Crystal & Symmetry & System & measured & Method & Remark & ω$_{max}$(Γ) [cm^-1] \\
\hline
monoclinic PbCd$_{3}$Se$_{2}$S$_{2}$ & No. 5 & +3% shear deformation between [001] and [010] & - & GGA-PBEsol & without LO-TO splitting & 285 \\
tetragonal BaCa$_{2}$PBi & No. 99 & - & - & PET-MAD-S 1.6 (machine-learned potential) & without LO-TO splitting & 310 \\
rhombohedral Al$_{4}$P$_{3}$As & No. 160 & ε$_{biax}$ = -1.5% in the (0001) plane & - & r2SCAN meta-GGA & without LO-TO splitting & 474 \\
orthorhombic LaInSb$_{2}$Te$_{6}$ & No. 44 & - & - & GGA-PBEsol & without LO-TO splitting & 151 \\
orthorhombic GaAlPSb & No. 25 & ε$_{biax}$ = +1% in the (010) plane & - & r2SCAN meta-GGA & without LO-TO splitting & 393 \\
monoclinic In$_{4}$HgSeTe$_{2}$ & No. 10 & - & - & PET-MAD-S 1.6 (machine-learned potential) & without LO-TO splitting & 118 \\
Pt7Ni2 & P-31m & at 7.5 GPa & - & PET-OMat-S (machine-learned potential) & without LO-TO splitting & 220 \\
hexagonal ZrS & No. 189 & - & - & BLYP & without LO-TO splitting & 353 \\
tetragonal ordered HgS0.25Se0.25Te0.5 & I-42m, #121 & +2.4% [110] uniaxial strain & - & Stillinger-Weber (force field) & without LO-TO splitting & 322 \\
Cs2CaH2F2 & I4/mmm & at 2 GPa & - & GGA-PBEsol & without LO-TO splitting & 1009 \\
cubic Hf$_{4}$PdPt$_{3}$Ge$_{4}$ & No. 215 & lattice fixed to that of Ti$_{4}$PdPt$_{3}$Ge$_{4}$ & - & GGA-PBEsol & without LO-TO splitting & 256 \\
tetragonal Zr$_{3}$CoZn$_{2}$ & No. 123 & - & - & GGA-PBEsol & not the ground state; doubtful; without LO-TO splitting & 222 \\
tetragonal Ca$_{6}$AgAuSn$_{4}$ & No. 139 & - & - & PET-OMat-S (machine-learned potential) & without LO-TO splitting & 198 \\
orthorhombic HgZnS$_{2}$ & No. 33 & ε$_{biax}$ = -1% in the (001) plane & - & GGA-PBEsol & without LO-TO splitting & 329 \\
tetragonal LaMg$_{6}$In$_{2}$ & No. 123 & - & - & r2SCAN meta-GGA & without LO-TO splitting & 262 \\
hexagonal Y$_{3}$CuSnS$_{7}$ & No. 173 & ε$_{biax}$ = +1% in the (0001) plane & - & GGA-PBEsol & without LO-TO splitting & 394 \\
monoclinic Au$_{3}$Ag$_{2}$ & No. 12 & ε$_{biax}$ = +1.2% in the (001) plane & - & SevenNet-l3i5 (machine-learned potential) & without LO-TO splitting & 132 \\
trigonal InGa$_{3}$Te$_{3}$S & No. 156 & - & - & rVV10 & without LO-TO splitting & 268 \\
fluorite-type SrCl2 & Fm-3m & -1.2% biaxial strain in the (111) plane & - & r2SCAN meta-GGA & without LO-TO splitting & 188 \\
tetragonal SrZn$_{2}$Al$_{2}$ & No. 123 & - & - & MACE-MPA-0 (machine-learned potential) & without LO-TO splitting & 232 \\
cubic LiZrCu$_{4}$ & No. 216 & +1.5% shear deformation between [110] and [001] & - & r2SCAN meta-GGA & without LO-TO splitting & 362 \\
hexagonal Sc$_{2}$ZrZn$_{6}$ & No. 191 & - & - & MACE-MPA-0 (machine-learned potential) & without LO-TO splitting & 216 \\
beta-Ga2O3 & C2/m & -1.5% biaxial strain in the (010) plane & unstrained Ga2O3 (β, C2/m): highest zone-centre phonon = 763 cm⁻¹ (298 K, Ag(10), highest Raman-active mode) & GGA-PBEsol & without LO-TO splitting & 756 \\
HfSn2GeO8 & Cmm2 & - & - & GGA-PBEsol & without LO-TO splitting & 770 \\
CuAu-ordered CuInS2 & P-4m2 & - & CuInS2 (I-42d): highest zone-centre phonon = 328 cm⁻¹ (infrared spectroscopy) & r2SCAN meta-GGA & without LO-TO splitting & 306 \\
monoclinic HfZrO$_{4}$ & No. 7 & +1% biaxial strain in (001), no Poisson relaxation & - & GGA-PBEsol & without LO-TO splitting & 703 \\
tetragonal Sc$_{2}$HfPd & No. 123 & - & - & GGA-PBEsol & without LO-TO splitting & 230 \\
tetragonal SrMg$_{2}$In$_{2}$ & No. 139 & - & - & GGA-PBEsol & without LO-TO splitting & 294 \\
trigonal Sn$_{2}$Cd$_{4}$SeTe$_{5}$ & No. 156 & lattice fixed to that of Sn$_{2}$Ge$_{4}$SeTe$_{5}$ & - & r2SCAN meta-GGA & without LO-TO splitting & 141 \\
cubic Rb$_{2}$SCl$_{6}$ & No. 225 & - & - & PBEsol+D3(BJ) & without LO-TO splitting & 360 \\
rhombohedral CsPbBr$_{3}$ & No. 167 & ε$_{biax}$ = -1.5% in the (0001) plane & - & DFT-LDA & without LO-TO splitting & 173 \\
tetragonal TaMoSi$_{2}$P$_{2}$ & No. 99 & - & - & PET-OMAD-S (machine-learned potential) & without LO-TO splitting & 488 \\